First-principles data

trigonal CdZn3S3Se (P3m1, #156) was studied in vdW-DF, where its volume equals 24 Å³ per atom.
Within DFT-PBEsol, Na3As-type Na3P is found to have a calculated band gap of 0.4 eV.
InAlN2 (P3m1) was studied in DFT-PBE, where its energy relative to the P-6m2 structure equals -267.5 meV/atom.
trigonal SrCa2F6 (P-3m1, #164) was studied in DFT-r2SCAN, where its calculated band gap equals 7.7 eV.
Within DFT-PBE, TaNbC2 (P3m1) (on the lattice of TaNbN2) is found to have a density of states within about 0.4 eV of the Fermi level of 0.661 states/eV per atom.
Within DFT-PBEsol, trigonal Cu2CdSnO4 (P-3m1, #164) (pressurized to 5 GPa) is found to have a magnetic moment of 0.1 μB per atom.
monoclinic NaCu3F7 (C2/c, #15) (biaxial ε∥ = -3%, (010) plane) was studied in PET-OMat-S (machine-learned potential), where its volume equals 12 Å³ per atom. In experiments on unstrained NaCu3F7 (C2/c), the volume is 12.06 Å³/atom (diffraction).
Within PBE+D3(BJ), MgZnO2 (Pmma) (+2% biaxial strain in the (100) plane) is found to have a longest distance from O to its first shell of neighbours of 2.121 Å and a strain normal to the (100) plane of -1.730 %.